| Compound | Space group | Case | Method | Remark | Result | measured |
|---|---|---|---|---|---|---|
| Fe₃Al₂Si₃O₁₂ | #230 | - | r2SCAN+U | - | magnetization M 0.00 μB/atom | - |
| titanium aluminum carbide 312 | #194 | - | PBE | - | ΔHf -0.78 eV atom⁻¹ | - |
| mcconnellite (cuprous chromite) | - | - | vdW-DF3-opt2, Reuss's bound, as under hydrostatic pressure | - | bulk modulus B0 133 GPa | bulk modulus = 156 GPa (delafossite, rhombohedral, powder, high-pressure XRD) |
| Rb5Li6B11O22 | C2 | - | revPBE | - | V/N 13.4 Å3/atom | volume = 12.34 Å³/atom (153 K, diffraction) |
| B2 LuIr | - | - | r2SCAN+D4 | - | V/N 18.4 Å3/atom | volume = 18.46 Å³/atom (diffraction) |
| alpha-BaZn₂As₂ | #62 | - | optB88-vdW | - | length of lattice vector a 10.063 Å; cell length b 4.276 Å; unit-cell parameter c 10.946 Å | a = 10.01, b = 4.246, c = 10.91 Å (diffraction, on the paper's own axes) |
| normal spinel magnesium aluminate | - | - | PBE0 | - | electronic dielectric constant 2.86 | electronic permittivity = 2.96 (square of refractive index) |
| alpha-lanthanum sulfide | - | - | PBEsol | - | longitudinal sound velocity 4.97 km s⁻¹; shear-wave speed 2.70 km s⁻¹; Debye temperature (ΘD) 309 K | Debye temperature = 317 K (α) |
| CeSi | Pnma | - | rev-vdW-DF2 | - | magnetization M 0.40 μB/atom | saturation moment per atom = 0.875 μB (orthorhombic FeB-type, single crystal) |
| celestite (strontium sulfate) | - | on the r2SCAN structure | r2SCAN with independent particles and HSE06's gap, at long wavelengths | - | RI 1.65; double refraction 0.0197 | refractive index = 1.63 (celestite, at 589 nm), size of the birefringence = 0.009 (celestite, single crystal, at 589 nm) |
| yellow-phase cesium tin iodide | #62 | - | revPBE+D3 | - | V/N 43.8 Å3/atom | volume = 43.59 Å³/atom (300 K, diffraction) |
| MnP-type nickel monosilicide | - | - | HSE06 | - | C33 261 GPa; C44 130 GPa; C66 143 GPa | - |
| Nowotny chimney-ladder Mn₁₅Si₂₆ | - | - | optB88-vdW | - | magnetization M 0.01 μB/atom | - |
| layered lithium cobalt oxide | #166 | - | LDA | - | isotropic modulus of rigidity 97.6 GPa; orientation-averaged Young's modulus 247 GPa; polycrystalline Poisson's ratio ν 0.263; C11 396 GPa; C12 125 GPa; C13 84.0 GPa | shear modulus = 80 GPa (pulse-echo ultrasound), Young's modulus = 198 GPa (pulse-echo ultrasound), Poisson's ratio = 0.24 (pulse-echo ultrasound) |
| K2SO4 | Pnma | - | r2SCAN+D4 | - | V/N 15.1 Å3/atom | volume = 15.22 Å³/atom (100 K, diffraction) |
| T′-neodymium cuprate | - | - | B3LYP | in its own antiferromagnetic order; 4f moments left out | magnetization M 0.00 μB/atom | - |
| ferroelectric LiNbO3 | R3c | - | PBE | - | length of lattice vector a 5.190 Å; unit-cell parameter c 14.015 Å | a = 5.15 Å (trigonal, 298 K) |
| CsCl-type ScRu | - | - | PBE0 | - | V/N 16.2 Å3/atom | volume = 16.43 Å³/atom (diffraction) |
| cesium tetrachloromercurate | #62 | - | r2SCAN | - | bulk modulus B0 10 GPa | - |
| Ba₂BiInSe₅ | #36 | - | PBE | - | calculated band gap Eg 1.05 eV | band gap = 1.4 eV |
| gaspéite (nickel carbonate) | - | - | revPBE | - | V/N 9.6 Å3/atom | volume = 9.05 Å³/atom (diffraction) |
| rubidium hexafluorozirconate | #164 | - | PBE | - | ΔHf -3.40 eV atom⁻¹ | - |
| C | Fd-3m | - | HSEsol | - | TO phonon wavenumber at the Brillouin zone centre 1382 cm-1; ωLO(q → 0) 1382 cm-1 | zone-centre TO phonon = 1332.5 cm⁻¹ (diamond, TO and LO equal, Raman), zone-centre LO phonon = 1332 cm⁻¹ (diamond) |
| LaCu₂ | #191 | - | HSEsol | - | V/N 20.4 Å3/atom | volume = 20.81 Å³/atom (diffraction) |
| cubic spinel cadmium chromite | - | on the r2SCAN+U structure | PBEsol | on the structure from r²SCAN+U, of the electrons alone, at long wavelengths | RI 2.56; double refraction 0.000 | - |
| gahnite (zinc aluminate) | - | - | vdW-DF-cx | without LO-TO splitting | highest Γ-point phonon frequency 754 cm-1 | highest zone-centre phonon = 758 cm⁻¹ (single crystal, Raman) |
| α-pentatantalum trisilicide | - | - | HSE06, corrected for spin-orbit coupling | - | ΔHf -0.75 eV atom⁻¹ | formation enthalpy = -76 kcal/mol (298 K) |
| cubic thallium(III) oxide | - | - | optB86b-vdW | - | ΔHf -0.77 eV atom⁻¹ | formation enthalpy = -394.6 kJ/mol (Mn2O3 type (D5_3), 298 K) |
| Zr2Ag | I4/mmm | - | rev-vdW-DF2 | - | V/N 21.0 Å3/atom | volume = 21.08 Å³/atom (diffraction) |
| BaV2O5(SeO3) | Pnma | - | optB86b-vdW | - | ΔHf -2.29 eV atom⁻¹ | - |
| LaIn₃ | #221 | - | LDA | - | length of lattice vector a 4.656 Å | a = 4.732 Å |
| Na2ZnSn2S6 | Fdd2 | - | RPBE | - | ΔHf -0.69 eV atom⁻¹ | - |